Calculated properties

Compound & Space group & Case & Theory & Result & expt. \\
\hline
C2H12F6N2Si & C2/c & at 3 GPa & rVV10 & m$_{e}$* 0.92 m0 & - \\
In5P2As3 & I-4m2 & +0.8% biaxial strain in the (110) plane & hybrid DFT (HSE06) & theoretical lowest direct band-gap energy E$_{dir}$ 0.682 eV; E$_{strain}$ 0.944 meV/atom; average in-plane stress (tensile positive) 0.722 GPa & In5P2As3 (alloy, F-43m): band gap 0.79 eV (film, 77 K, photoluminescence) \\